Computed values

Lu2O2Se (space group P63/mmc, no. 194) | DFT (PBEsol) | conduction-band effective mass: 0.40 m0
ordered Mg0.4Cd0.6S (space group Imm2, no. 44), neutral V_Cd (site 1 of 2), 30-atom host supercell, chemical potentials taken from the elemental phases | MACE-MPA-0 (machine-learned potential) | formation energy E_f: 3.07 eV
W2MoVTe8 (space group Pmm2) | MS-B86bl | mean density of states in a window of roughly ±0.4 eV centred on E_F: 0.368 states/eV per atom | electron spin polarization in an energy window around E_F: -14.68 % | largest on-site spin moment: 1.057 μB
Ti2Pd2GaBi (space group I-42d), neutral Ti-on-Pd antisite, 24-atom cell | r2SCAN+D3(BJ) (remark: doubtful: the moment doesn't fit the electron count, so bands are partly filled on this k-mesh) | calculated HOMO-LUMO gap: 0.000 eV
Ag2SiAs2 (space group I-42d, no. 122), (110) facet, thickness t = 12.0 Å | MACE-MPA-0 (machine-learned potential) | specific surface energy: 0.39 J/m^2
Ga4Al4P7As (space group R3m), Si substituting for Al (site 4 of 4), 1 in 12 | r2SCAN meta-GGA (remark: doubtful) | total spin moment per cell: 0.152 μB | largest on-site spin moment: 0.021 μB
BaSr2O (space group Fd-3m), Hf substituting for Sr, 1 in 16 | MACE-MPA-0 (machine-learned potential) | substitutional energy: 0.55 eV
ordered Ba0.5Sr0.5Mg2 (space group F-43m, no. 216), neutral Ba_i, 24-atom host supercell, chemical potentials taken from the elemental phases | DFT (PBEsol) | formation energy E_f: 2.20 eV
SrMgAgAl2 (space group Imm2, no. 44) | PET-OMat-S (machine-learned potential) | E_form: -0.23 eV/atom
Pt3Pd (space group P63/mmc, no. 194), (10-10) facet, thickness t = 9.4 Å | HSE06 hybrid DFT | vacuum work function: 5.45 eV
Nb3CoRh2 (space group C2/m, no. 12) | GAM | mean density of states in a window of roughly ±0.4 eV centred on E_F: 1.060 states/eV per atom
LaCu2Zn2 (space group I4/mmm), neutral Cu interstitial, 25-atom cell | DFT (PBEsol) | mean density of states in a window of roughly ±0.4 eV centred on E_F: 0.584 states/eV per atom
AlSe (space group P63mc, no. 186), nanosheet, 4-layer | rev-vdW-DF2 | CBM depth below vacuum: 4.24 eV
CuN3C3H4Cl (space group P-1, no. 2), neutral Cu_i, 24-atom host supercell, chemical potentials taken from the elemental phases | HSE06+D3(BJ) (remark: doubtful: it includes the strain energy of another functional's geometry) | formation energy E_f: 2.80 eV
AgHg2AlTe4 (space group I-42m, no. 121) | DFT (PBEsol) | V/N: 32.2 Å3/atom
Hf3Ta4NbC8 (space group Cm, no. 8), O_C (site 2 of 8), 1-in-24 replacement | SevenNet-0 (machine-learned potential) | substitutional energy: -3.10 eV
La2Au4GaSi3 (space group P-4m2, no. 115) | WC | mean density of states in a window of roughly ±0.4 eV centred on E_F: 0.363 states/eV per atom
TiMoSi (space group Pnma), Pt substituting for Mo, 1 in 8 | MACE-MPA-0 (machine-learned potential) | substitutional energy: -0.38 eV
TiRh2Pd (space group P4/mmm, no. 123) | r2SCAN meta-GGA | a: 3.884 Å | unit cell dimension c: 3.759 Å
Hf2Ge (space group I4/mcm, no. 140), (101) facet, thickness t = 10.2 Å | HSE06 hybrid DFT | calculated E_gap: 0.00 eV; vs experiment: bulk Hf2Ge (I4/mcm): band gap 0 eV (metallic, no gap)
Y3AsS2 (space group Immm) | SevenNet-l3i5 (machine-learned potential) | Hill shear modulus: 39.63 GPa | Young's modulus E in the Hill approximation: 103.7 GPa | ν_H: 0.308 | longitudinal sound velocity v_l (polycrystalline): 5.340 km/s | shear sound speed (polycrystalline): 2.812 km/s | Debye temperature Θ_D from the average sound velocity: 332.0 K
MgLa2 (space group P4/mmm, no. 123), (110) facet, thickness t = 5.3 Å | HSEsol | vacuum work function: 3.09 eV
Hf6VAs2 (space group P-62m, no. 189), (10-10) facet, thickness t = 19.1 Å | DFT (PBEsol) | mean density of states in a window of roughly ±0.2 eV centred on E_F: 0.886 states/eV per atom
Cs2Ba3Cu2Sb2S10 (space group P-1, no. 2), Sn_Sb, 1-in-4 replacement | DFT (PBEsol) | substitutional energy: 0.22 eV